Computed values

compound, space group, case, functional, remark, result, experimental value
Ga2Si2O7, P21/c, "(010) surface, 14.1 Å film", r²SCAN, -, ionisation energy 8.1 eV, -
Pt3Ti4, R-3, "H_i⁰ center, 28-atom cell, Ti-rich", optPBE-vdW, doubtful: it includes the strain energy of another functional's geometry, energy of formation 0.4 eV, -
CuYS2, P2_12_12_1, "(001) surface plane, 6.2 Å film", HSE, -, ionisation energy 6.2 eV, -
SrAu2ZnGa, I-4m2, -, GGA-PBEsol, -, formation energy per atom -0.5 eV/atom, -
Ga2S3, Cmc2_1, -, r²SCAN+D3(BJ), -, V/N 20 Å^3/atom, "Ga2S3 (Cc): volume 21.34 Å³/atom (294 K, diffraction)"
Mn3V2Ta, P4/mmm, -, r²SCAN, -, unit-cell edge length a 2.924 Å; lattice constant c 8.774 Å, -
TiSi3TaC5, P3m1, "Li_i⁰ center, 40-atom cell, from the pure elements", r²SCAN+SOC, -, energy of formation 0.6 eV, -
monazite LaPO4, -, "H_i⁰ center, 24-atom cell, from the pure elements", r²SCAN+rVV10, -, energy of formation 3.4 eV, -
Mn3RhTe8, R-3m, "2D sheet, 2 layers", r²SCAN, -, net magnetic moment μ 0.7 μB per atom, -
CdCl2-type CoCl2, R-3m, "2D sheet, 3 layers", GGA-PBEsol, -, largest on-site spin moment 2.516 μ_B, -
In6NiMgSr2, P-3m1, "(10-10) surface plane, 12.0 Å film", GGA-PBEsol, doubtful, density of states within about 0.2 eV of the Fermi energy 0.553 states/eV per atom, -
Ti2HfSi2, P4/mbm, -, HSE12s, -, density of states within about 0.2 eV of the Fermi energy 0.590 states/eV per atom, -